First-principles data

MnFe6Co5(132) surface [Cmmm]; DFT (r2SCAN); electron work function 4.83 eV
D019 Ti3In(0001) surface; DFT (r2SCAN); electron work function 4.28 eV
alpha-quicksilver(02-21) surface; r2SCAN+rVV10; electron work function 4.40 eV [expt.: Hg (solid, R-3m): work function = 4.49 eV]
Mg3Pd4Sb [R-3m], (11-20) surface; r2SCAN+rVV10; electron work function 4.32 eV
CuHgTe2(110) surface [I-42d]; DFT (r2SCAN); electron work function 5.34 eV
HfPtZn(021) surface [Cmcm]; DFT (r2SCAN); electron work function 3.56 eV
Ti2CuSb3(001) surface [P-4m2]; DFT-PBEsol; electron work function 4.45 eV
Sc4TaN5(105) surface [Immm]; r2SCAN+rVV10; electron work function 2.39 eV
Ti2Ge3(010) surface [Cmce]; DFT (r2SCAN); electron work function 4.49 eV
LaTe3 [Cmcm], (010) surface; optB86b-vdW; electron work function 5.21 eV [expt.: LaTe3 (Cmcm): work function = 4.7 eV (film, 20 nm, (010) face, Kelvin probe force microscopy immediately after exfoliation)]
Mo2O3 [R-3c], (01-12) surface; DFT (r2SCAN); electron work function 3.94 eV
TiGa2(116) surface [I41/amd]; DFT (r2SCAN); electron work function 4.43 eV
TiNbAs(112) surface [Pnma]; DFT (r2SCAN); electron work function 3.94 eV
Ni2MnGa [I4/mmm], (213) surface; DFT (r2SCAN); electron work function 4.38 eV
HfZn2Ge(110) surface [P4/mmm]; DFT (r2SCAN); electron work function 3.99 eV
LiTa5Ru6(123) surface [Immm]; DFT (r2SCAN); electron work function 4.63 eV